Pt8Ga7Sn8Te (F-43m, cubic) by DFT (r2SCAN) → V/N 20 Å3/atom
AgTa3O8 (Ibam) by DFT (r2SCAN) → V/N 11 Å3/atom
Er2OsAl4Si2 (I4/mmm, tetragonal) by DFT (r2SCAN) → V/N 19 Å3/atom
Y8TiN6 (R-3, rhombohedral) by r2SCAN+rVV10 → V/N 17 Å3/atom
CuRhSnS4 (Imma) by hybrid DFT (HSE06) → V/N 19 Å3/atom
Pt2Sc2O7 (Fd-3m) by DFT (r2SCAN) → V/N 11 Å3/atom
Sc (Fm-3m), no spin by DFT (r2SCAN) → V/N 25 Å3/atom; vs experiment: Sc (Fm-3m): volume = 23.41 Å³/atom (diffraction)
CrVO4-type indium(III) phosphate by HSEsol → V/N 12 Å3/atom; vs experiment: volume = 11.75 Å³/atom (diffraction)
Ti6Rh7Al16 (Fm-3m) by DFT (r2SCAN) → V/N 15 Å3/atom
Al8As7P (F-43m, cubic) by hybrid DFT (HSE06) → V/N 23 Å3/atom
Mn5Rh6Al (Cmmm, orthorhombic) by DFT (r2SCAN) → V/N 14 Å3/atom
Sr2Zn3As2O2 (I4/mmm, tetragonal) by hybrid DFT (HSE06) → V/N 18 Å3/atom